Simulation summary

formula; space group; case; lab value; method; remark; result
SrCa2CdO4; R-3m; temperature: 300; -; Boltzmann equation in r2SCAN; -; "lattice thermal conductivity (κxx + κyy + κzz)/3 at 300 K (r2SCAN, BTE) 6.81 W/(m·K); smallest eigenvalue of the κL tensor at 300 K (r2SCAN-BTE) 4.99 W/(m·K); κL,max/κL,min at 300 K (r2SCAN, BTE) 1.55; r2SCAN average phonon linewidth-to-frequency ratio at 300 K 2.5 %; fraction of the phonon thermal conductivity carried by interband tunneling at 300 K (r2SCAN BTE) 4.18 %"
Cu2CdGeTeS3; C2; temperature: 300; -; Boltzmann equation in r2SCAN; -; "lattice thermal conductivity (κxx + κyy + κzz)/3 at 300 K (r2SCAN, BTE) 2.67 W/(m·K); smallest eigenvalue of the κL tensor at 300 K (r2SCAN-BTE) 2.53 W/(m·K); κL,max/κL,min at 300 K (r2SCAN, BTE) 1.11; r2SCAN average phonon linewidth-to-frequency ratio at 300 K 2.7 %; off-diagonal share of κ_lat at 300 K with the r2SCAN meta-GGA 5.24 %"
Zn2V2O7; P21/c; temperature: 300, grain: 50; -; Boltzmann equation in r2SCAN; -; "lattice thermal conductivity (κxx + κyy + κzz)/3 at 300 K (r2SCAN, BTE) 3.15 W/(m·K); smallest eigenvalue of the κL tensor at 300 K (r2SCAN-BTE) 2.56 W/(m·K); κL,max/κL,min at 300 K (r2SCAN, BTE) 1.37; average phonon linewidth-to-frequency ratio at 300 K from the Boltzmann transport equation with r2SCAN 3.19 %; fraction of the phonon thermal conductivity carried by interband tunneling at 300 K (r2SCAN BTE) 19.83 %; r²SCAN κl,avg at T = 300 K and grain size d = 50 nm 2 W/(m·K)"
Lu4Hf3O12; P-1; temperature: 300; -; Boltzmann equation in r2SCAN; -; "lattice thermal conductivity (κxx + κyy + κzz)/3 at 300 K (r2SCAN, BTE) 5.88 W/(m·K); lowest directional κL at 300 K (r2SCAN) 4.83 W/(m·K); κL,max/κL,min at 300 K (r2SCAN, BTE) 1.41; average phonon linewidth-to-frequency ratio at 300 K from the Boltzmann transport equation with r2SCAN 2.11 %; fraction of the phonon thermal conductivity carried by interband tunneling at 300 K (r2SCAN BTE) 7.82 %"
Sc2O2Se; P-3m1; temperature: 300; -; Boltzmann equation in r2SCAN; -; "lattice thermal conductivity (κxx + κyy + κzz)/3 at 300 K (r2SCAN, BTE) 12.11 W/(m·K); smallest eigenvalue of the κL tensor at 300 K (r2SCAN-BTE) 10.92 W/(m·K); κL,max/κL,min at 300 K (r2SCAN, BTE) 1.16; r2SCAN average phonon linewidth-to-frequency ratio at 300 K 1.5 %; fraction of the phonon thermal conductivity carried by interband tunneling at 300 K (r2SCAN BTE) 1.31 %"
ZnAlPSe; Pca21; temperature: 300; -; Boltzmann equation in r2SCAN+rVV10; -; "lattice thermal conductivity (κxx + κyy + κzz)/3 at 300 K (r2SCAN, BTE) 13.69 W/(m·K); smallest eigenvalue of the κL tensor at 300 K (r2SCAN-BTE) 12.01 W/(m·K); κL,max/κL,min at 300 K (r2SCAN, BTE) 1.36; average phonon linewidth-to-frequency ratio at 300 K from the Boltzmann transport equation with r2SCAN 0.80 %; fraction of the phonon thermal conductivity carried by interband tunneling at 300 K (r2SCAN BTE) 1.00 %"
CdZn2Te3; Imm2; temperature: 300; -; Boltzmann equation in r2SCAN+rVV10; -; "lattice thermal conductivity (κxx + κyy + κzz)/3 at 300 K (r2SCAN, BTE) 6.82 W/(m·K); smallest eigenvalue of the κL tensor at 300 K (r2SCAN-BTE) 6.31 W/(m·K); κL,max/κL,min at 300 K (r2SCAN, BTE) 1.17; r2SCAN+vdW average phonon linewidth-to-frequency ratio at 300 K 1.3 %; fraction of the phonon thermal conductivity carried by interband tunneling at 300 K (r2SCAN BTE) 1.11 %"
La4Rh2Br3; R-3m; temperature: 300; -; Boltzmann equation in r2SCAN+D4; "without scattering by electrons; metallic, and in good metals electrons carry most of the heat; the lattice part leaves out scattering by electrons, so may be too high"; lattice thermal conductivity (κxx + κyy + κzz)/3 at 300 K (r2SCAN, BTE) 1.65 W/(m·K)
Y2SiTe; I41/amd; temperature: 300, grain: 50; -; Boltzmann equation in r2SCAN; "without scattering by electrons; metallic, and in good metals electrons carry most of the heat; the lattice part leaves out scattering by electrons, so may be too high"; "lattice thermal conductivity (κxx + κyy + κzz)/3 at 300 K (r2SCAN, BTE) 11.44 W/(m·K); smallest eigenvalue of the κL tensor at 300 K (r2SCAN-BTE) 8.79 W/(m·K); κL,max/κL,min at 300 K (r2SCAN, BTE) 1.45; r²SCAN κl,avg at T = 300 K and grain size d = 50 nm 6 W/(m·K)"
CdIn4P4S; R3m; temperature: 300, grain: 20; -; Boltzmann equation in r2SCAN+rVV10; -; "lattice thermal conductivity (κxx + κyy + κzz)/3 at 300 K (r2SCAN, BTE) 20.25 W/(m·K); smallest eigenvalue of the κL tensor at 300 K (r2SCAN-BTE) 15.76 W/(m·K); κL,max/κL,min at 300 K (r2SCAN, BTE) 1.43; average phonon linewidth-to-frequency ratio at 300 K from the Boltzmann transport equation with r2SCAN 0.44 %; fraction of the phonon thermal conductivity carried by interband tunneling at 300 K (r2SCAN BTE) 0.41 %; orientationally averaged lattice contribution to the thermal conductivity for a crystallite size of 20 nm at 300 K (vdW-corrected r2SCAN) 3.387 W/(m·K)"
ZrSe3; P21/m; temperature: 300; thermal conductivity 5.4 W/(m K) (polycrystal, 82% dense, 300 K, PPMS); Boltzmann equation in r2SCAN+rVV10; -; "lattice thermal conductivity (κxx + κyy + κzz)/3 at 300 K (r2SCAN, BTE) 4.44 W/(m·K); vdW-corrected r2SCAN phonon thermal conductivity κph in the direction of poorest heat conduction at 300 K 0.93 W/(m·K); κL,max/κL,min at 300 K (r2SCAN, BTE) 8.47; r2SCAN+vdW average phonon linewidth-to-frequency ratio at 300 K 2.2 %; fraction of the phonon thermal conductivity carried by interband tunneling at 300 K (r2SCAN BTE) 2.00 %"
CaSn4Te5; R-3m; temperature: 300; -; Boltzmann equation in r2SCAN+rVV10; -; "lattice thermal conductivity (κxx + κyy + κzz)/3 at 300 K (r2SCAN, BTE) 1.09 W/(m·K); smallest eigenvalue of the κL tensor at 300 K (r2SCAN-BTE) 0.98 W/(m·K); κL,max/κL,min at 300 K (r2SCAN, BTE) 1.17; average phonon linewidth-to-frequency ratio at 300 K from the Boltzmann transport equation with r2SCAN 4.35 %; fraction of the phonon thermal conductivity carried by interband tunneling at 300 K (r2SCAN BTE) 32.12 %"
MgCd2O3; Cmc21; -; -; Boltzmann equation in r2SCAN; -; "lattice thermal conductivity (κxx + κyy + κzz)/3 at 300 K (r2SCAN, BTE) 8.68 W/(m·K); smallest eigenvalue of the κL tensor at 300 K (r2SCAN-BTE) 6.68 W/(m·K); κL,max/κL,min at 300 K (r2SCAN, BTE) 1.66; average phonon linewidth-to-frequency ratio at 300 K from the Boltzmann transport equation with r2SCAN 1.30 %; fraction of the phonon thermal conductivity carried by interband tunneling at 300 K (r2SCAN BTE) 1.76 %"
Cd3SeS2; Cmc21; temperature: 300; -; Boltzmann equation in r2SCAN+rVV10; -; "lattice thermal conductivity (κxx + κyy + κzz)/3 at 300 K (r2SCAN, BTE) 5.62 W/(m·K); smallest eigenvalue of the κL tensor at 300 K (r2SCAN-BTE) 5.23 W/(m·K); κL,max/κL,min at 300 K (r2SCAN, BTE) 1.18; average phonon linewidth-to-frequency ratio at 300 K from the Boltzmann transport equation with r2SCAN 1.75 %; fraction of the phonon thermal conductivity carried by interband tunneling at 300 K (r2SCAN BTE) 2.28 %"
wolframite-type GaTaO4; P2/c; temperature: 300; -; Boltzmann equation in r2SCAN; -; "lattice thermal conductivity (κxx + κyy + κzz)/3 at 300 K (r2SCAN, BTE) 9.57 W/(m·K); smallest eigenvalue of the κL tensor at 300 K (r2SCAN-BTE) 6.82 W/(m·K); κL,max/κL,min at 300 K (r2SCAN, BTE) 1.74; r2SCAN average phonon linewidth-to-frequency ratio at 300 K 1.8 %; off-diagonal share of κ_lat at 300 K with the r2SCAN meta-GGA 4.86 %"
InGeTe3; R-3; temperature: 300; thermal conductivity 1.083 W/(m K) (polycrystal, 300 K, less the electrons' part, total conductivity less the Wiedemann-Franz electronic part); Boltzmann equation in r2SCAN+rVV10; -; "lattice thermal conductivity (κxx + κyy + κzz)/3 at 300 K (r2SCAN, BTE) 1.78 W/(m·K); smallest eigenvalue of the κL tensor at 300 K (r2SCAN-BTE) 0.72 W/(m·K); κL,max/κL,min at 300 K (r2SCAN, BTE) 3.23; average phonon linewidth-to-frequency ratio at 300 K from the Boltzmann transport equation with r2SCAN 2.69 %; fraction of the phonon thermal conductivity carried by interband tunneling at 300 K (r2SCAN BTE) 5.71 %"